{"compound": "Ge2SSe", "space_group": "Pmc21", "system": "sheet, 2 layers", "method": "DFT-LDA", "remark": "doubtful", "electron affinity [eV]": 3.91}
{"compound": "AlIn2N6Sc3", "space_group": "Cm", "method": "r2SCAN meta-GGA", "volumetric mass density [g cm⁻³]": 5.789, "mean nearest-neighbour distance [angstrom]": 2.186, "a-axis lattice constant [angstrom]": 16.43, "cell parameter along the b axis [angstrom]": 3.192, "lattice parameter c [angstrom]": 5.522, "lattice angle β of the conventional cell [deg]": 109.6}
{"compound": "CdZn5", "space_group": "P-6m2", "system": "neutral Cd vacancy, cadmium-rich, 24 atoms/cell", "method": "r2SCAN meta-GGA", "ΔE_f [eV]": -0.22}
{"compound": "AuCuSn2", "space_group": "P312", "method": "DFT (PBEsol)", "average volume per atom [Å^3/atom]": 20.4}
{"compound": "ZnNiTe2", "space_group": "P-3m1", "system": "(10-10) surface, 14.6 Å film", "method": "DFT (PBEsol)", "surface energy σ [J m-2]": 0.40}
{"compound": "ordered Cd0.2Zn0.8S", "space_group": "R3m", "method": "MACE-MPA-0 (machine-learned potential)", "ΔH_f [eV/atom]": -0.76}
{"compound": "(001)-oriented FeO3Si surface", "space_group": "C2/c", "system": "5.0 Å thick film", "method": "DFT-LDA", "remark": "doubtful: it includes the strain energy of another functional's geometry", "surface energy σ [J m-2]": 1.32}
{"compound": "ordered Si0.5Ge0.25Sn0.25", "space_group": "Pmma", "system": "As incorporated on the Sn sublattice, dopant: As, 25%", "method": "DFT (PBE)", "remark": "doubtful", "density of states N(E) averaged over approximately E_F ± 0.4 eV [states/eV per atom]": 0.225}
{"compound": "PtPdSi2", "space_group": "P21/m", "system": "(010) surface, 3.6 Å film", "method": "DFT (PBE)", "surface energy σ [J m-2]": 1.14}
{"compound": "Co", "system": "thin (10-10)-oriented layer, around 11 angstroms thick, outermost cobalt swapped out for rhodium", "method": "DFT (PBEsol)", "density of states N(E) averaged over approximately E_F ± 0.2 eV [states/eV per atom]": 1.022, "DOS spin polarization near E_F [%]": -44.33, "highest spin moment of any atom [μB]": 1.778}
{"compound": "PtSeTe", "space_group": "P3m1", "system": "neutral Te antisite on the Pt site, 27-atom supercell, referenced to the pure elements", "method": "DFT (PBE)", "remark": "doubtful: it includes the strain energy of another functional's geometry", "ΔE_f [eV]": 1.85}
{"compound": "(11-20)-oriented Al2CoNi2Ti surface", "space_group": "P3m1", "system": "6.2 Å thick film", "method": "vdW-DF2", "remark": "doubtful: it includes the strain energy of another functional's geometry", "surface energy σ [J m-2]": 1.55}
{"compound": "TiMoSi2", "space_group": "Pmn21", "method": "DFT (PBE)", "ΔH_f [eV/atom]": -0.52}
{"compound": "Ge2N4Sn", "space_group": "P21/m", "method": "PBE0@PBE", "calculated VBM–CBM gap [eV]": 2.90}
{"compound": "Hf3Se8Ta", "space_group": "C2/m", "method": "PBE+D3(BJ)", "a-axis lattice constant [angstrom]": 13.71, "cell parameter along the b axis [angstrom]": 3.634, "lattice parameter c [angstrom]": 12.61, "volumetric mass density [g cm⁻³]": 8.031, "mean nearest-neighbour distance [angstrom]": 2.634, "lattice angle β of the conventional cell [deg]": 117.4}
{"compound": "P2Pd3S8", "space_group": "P-3m1", "system": "neutral S antisite on the Pd site, 26-atom supercell, referenced to the pure elements", "method": "MACE-MPA-0 (machine-learned potential)", "remark": "doubtful: it includes the strain energy of another functional's geometry", "ΔE_f [eV]": 2.05}
{"compound": "HfN2Ta", "space_group": "Amm2", "system": "Zr incorporated on the Hf sublattice (site 2 of 2), dopant: Zr, 8.33%", "method": "DFT (PBEsol)", "density of states N(E) averaged over approximately E_F ± 0.4 eV [states/eV per atom]": 0.322}
{"compound": "ordered TiSi0.5Ge0.5", "space_group": "Pmmm", "system": "In incorporated on the Si sublattice, 1-in-8 replacement", "method": "r2SCAN meta-GGA", "substitution energy [eV]": 1.02}
{"compound": "1T-HfSe2", "system": "ultrathin sheet, 4L", "method": "PBE+D3(BJ)", "ionization potential (IP) [eV]": 5.43}
{"compound": "ordered Si0.5Ge0.5", "space_group": "C2/m", "system": "Sb incorporated on the Ge sublattice (site 3 of 3), dopant: Sb, 8.33%", "method": "r2SCAN meta-GGA", "a-axis lattice constant [angstrom]": 17.19, "cell parameter along the b axis [angstrom]": 3.945, "lattice parameter c [angstrom]": 7.887, "⟨d⟩ from the doped site to its 4 NNs [angstrom]": 2.596, "change in average atomic volume [%]": 1.889}
{"compound": "zinc-blende GaN", "space_group": "F-43m", "method": "DFT (PBEsol)", "average volume per atom [Å^3/atom]": 11.4, "experiment": "GaN (P63mc): volume 11.52 Å³/atom (diffraction)"}
{"compound": "C2Ti3W", "space_group": "Ima2", "system": "neutral Ti vacancy (site 2 of 2), 24-atom supercell, referenced to the pure elements", "method": "r2SCAN meta-GGA", "ΔE_f [eV]": 4.04}
{"compound": "NbSi4Ti", "space_group": "F222", "method": "DFT (PBEsol)", "density of states N(E) averaged over approximately E_F ± 0.2 eV [states/eV per atom]": 0.256}
{"compound": "(110)-oriented AsGa surface", "system": "10.0 Å thick film", "method": "DFT (PBEsol)", "ionization potential (IP) [eV]": 4.95, "experiment": "ionisation energy 5.5 eV (zinc blende, single crystal, (110) face, cleaved in UHV)"}